Computed values

Pt2Ti2GeSi (P-4m2) / DFT-PBEsol / calculated electronic band gap 0.87 eV
boron subphosphide (R-3m), (0001)-plane biaxial strain: +1.2% / DFT-PBEsol / conduction-band effective mass 0.37 m_e
TaNb2 (Fd-3m), on the lattice of TaV2 / DFT-PBEsol (remark: without LO-TO splitting) / highest-frequency Γ mode without LO–TO splitting 488 cm⁻¹
β-Sn (I41/amd), at 8 GPa / GFN1-xTB (tight binding) / mean atomic volume 20.8 Å³ per atom [measured: Sn (I41/amd) at ambient pressure: volume 27.05 Å³/atom (diffraction)]